Calculated properties

| crystal | space group | system | method | remark | result | experiment |
|---|---|---|---|---|---|---|
| stannite-type Cu₂ZnGeS₄ | - | Sn replacing Zn, 1 of 4 replaced | CAM-B3LYP+SOC | - | calculated largest E_g near the Fermi energy 3.623 eV; calculated E_LUMO − E_HOMO 3.623 eV | undoped Cu2ZnGeS4 (stannite, I-42m): band gap 2.25 eV (300 K, direct) |
| lanthanum yttrium arsenide LaY₅As₆ | C2/m, #12 | (010) face, film 12.3 angstroms in thickness | DFT (r2SCAN) | - | density of states within about 0.2 eV of the Fermi energy 0.165 states/eV per atom | - |
| ordered TaW₀.₂Mo₀.₈ | P4/mmm, #123 | (110) face, film 6.8 angstroms in thickness | HISS | - | work function Φ 4.93 eV | - |
| ordered PtS₀.₅Se₁.₅ | - | Al replacing Pt (next to 6 Se) in a sheet, 1 of 12 replaced | hybrid DFT (HSE06) | doubtful | work function Φ 6.41 eV | - |
| Hf-Ru-Ga compound HfRuGa | P6̄2m, #189 | (101̄0) face, film 12.1 angstroms in thickness | TASK | - | work function Φ 4.09 eV | - |
| Nb-Rh compound NbRh | P2/m, #10 | (001) face, film 4.5 angstroms in thickness | DFT (PBEsol) | - | nearest-neighbor distance averaged over all atoms 2.609 angstrom; extent of the slab's atomic coordinates along the surface normal 2.609 angstrom; minimum distance between any two atoms 2.609 angstrom | - |
| Ni₂SiO₄ | Fd3̄m, #227 | N replacing O, 1 of 16 replaced | r2SCANh | - | cell spin magnetic moment 15 μ_B; largest single-site spin moment (m_max) 1.724 μ_B | - |
| CmPd₃ | Pm3̄m, #221 | - | DFT (PBEsol) | doubtful | density of states within about 0.4 eV of the Fermi energy 0.672 states/eV per atom | - |
| CoCr2SSe3 | P1 | - | DFT (r2SCAN) | - | density of states within about 0.4 eV of the Fermi energy 0.338 states/eV per atom; largest single-site spin moment (m_max) 2.816 μ_B | - |
| IrAsTe | P2₁3, #198 | (001) face, film 9.2 angstroms in thickness | DFT (PBEsol) | - | electron affinity (EA) 4.73 eV | - |
| In3Te4 | R-3m | Gd substituting for In (site 1 of 2), 1 in 12 | rVV10 | doubtful | density of states within about 0.4 eV of the Fermi energy 0.435 states/eV per atom | - |
| lanthanum palladium oxide La₂PdO₂ | I4/mmm, #139 | (100) face, film 9.9 angstroms in thickness | DFT (PBEsol) | - | surface energy σ 0.88 J/m2 | - |
| ordered Rb₁.₅K₀.₅AuSb | Pm, #6 | Sr replacing Rb (site 1 of 3), 1 of 12 replaced | DFT (r2SCAN) | doubtful | energy of substitution 0.38 eV | - |
| Hf₂TiSSe₅ | Cm, #8 | - | vdW-DF-cx | - | calculated E_LUMO − E_HOMO 0.079 eV | - |
| Pt-Ag compound Pt₄Ag₅ | I4/mmm, #139 | Cu replacing Pt, 1 of 12 replaced | DFT (PBEsol) | doubtful | energy of substitution -0.21 eV | - |
| francium manganese bromide FrMnBr₃ | P6₃/mmc, #194 | - | DFT (r2SCAN) | not the ground state; doubtful | hole conductivity effective mass (directional harmonic mean) 1.286 m_e | - |
| ordered In₀.₆₂₅Ga₀.₃₇₅As | Pm, #6 | neutral As vacancy (site 5 of 8), 32-atom cell, chemical potentials of the pure elements | DFT (r2SCAN) | - | formation energy 2.82 eV | - |
| Sr2CdBiSb | Cmc21 | - | MACE-MPA-0 (machine-learned potential) | - | bulk modulus B_0 27 GPa | - |
| Ca-La-Ir compound CaLa₂Ir | R3̄m, #166 | - | hybrid DFT (HSE06) | - | calculated band gap 0.00 eV | - |
| ordered Si₀.₅Ge₀.₅ | P4₁22, #91 | (001) face, slab thickness 9.7 Å, H-passivated | DFT (PBEsol) | - | electron affinity (EA) 3.71 eV | - |
| AsNbO₄ | Pc, #7 | neutral As antisite on the Nb site, 24 atoms per supercell | hybrid DFT (HSE06) | - | mean radial shift ⟨Δr⟩ of the defect's first neighbours (negative if inward) -0.122 angstrom; largest displacement magnitude among host-lattice atoms 0.270 angstrom | - |
| ordered Hf₀.₅Zr₀.₅Ta₀.₂₅Nb₀.₇₅Sn | C2, #5 | - | PET-OMat-S (machine-learned potential) | - | modulus of rigidity (Hill average) 38.41 GPa; modulus of elasticity (Hill average) 104.5 GPa; highest Γ-point phonon frequency of the simulation cell 238.9 cm⁻¹; ν_VRH 0.361; aggregate compressional wave velocity V_P 4.290 km/s; v_t (polycrystal) 2.002 km/s | - |
| YSiO | R-3m | As substituting for Si, 1 in 14 | DFT (r2SCAN) | - | lattice parameter along the a axis 3.775 angstrom; cell parameter along the c axis 25.12 angstrom; average distance from the impurity site to the 3 nearest atoms 2.453 angstrom; lattice volume change on a per-atom basis 0.085 % | - |
| chalcopyrite ZnSnAs2 | I-42d | Zr substituting for Zn, 1 in 8 | hybrid DFT (HSE06) | - | calculated largest E_g near the Fermi energy 0.730 eV; calculated E_LUMO − E_HOMO 0.000 eV | undoped ZnSnAs2 (I-42d): band gap 0.7 eV (polycrystal, thermal gap from Arrhenius slope of high-temperature conductivity) |
| Au-Ag-In compound Au₄Ag₅In | C2/m, #12 | (100) face, film 14.5 angstroms in thickness | r2SCAN+D3(BJ)-ATM | doubtful: the k-mesh, or the interpolation on it, may be too coarse | work function Φ 4.43 eV | - |
| In₇P₄As₂Sb | Imm2, #44 | Cd replacing In (site 6 of 7), 1 of 14 replaced | DFT (r2SCAN) | - | energy of substitution 0.92 eV | - |
| titanium copper silicide Ti₃Cu₄Si₂ | P6̄2m, #189 | neutral Ti antisite on the Cu site (12-fold site), 27 atoms per supercell | DFT (LDA) | - | density of states within about 0.4 eV of the Fermi energy 0.636 states/eV per atom | - |
| Rb2MnF5 | P4/mmm | neutral H interstitial, 32-atom cell | hybrid DFT (HSE06) | doubtful | calculated largest E_g near the Fermi energy 2.096 eV; cell spin magnetic moment 0.001 μ_B; largest single-site spin moment (m_max) 4.193 μ_B | - |
| Ta2AlO6 | P42/mnm | (001) surface, 17.9 Å film | DFT (r2SCAN) | - | surface energy σ 1.60 J/m2 | - |
| Co₃RhAs₄P₄ | P1, #1 | - | DFT (PBEsol) | - | median of the energy distribution of optical transitions 2.656 eV; mixing enthalpy with respect to P21/c RhAsP and P21/c CoAsP 15.90 meV/atom | - |
| Sc-Pt-Ag compound ScPtAg | P4/nmm, #129 | (001) face, film 8.7 angstroms in thickness | DFT (r2SCAN) | - | density of states within about 0.2 eV of the Fermi energy 0.630 states/eV per atom | - |
| calcium chromium boride CaCr₂B₆ | Immm, #71 | - | DFT (PBEsol) | - | calculated band gap 0.00 eV | - |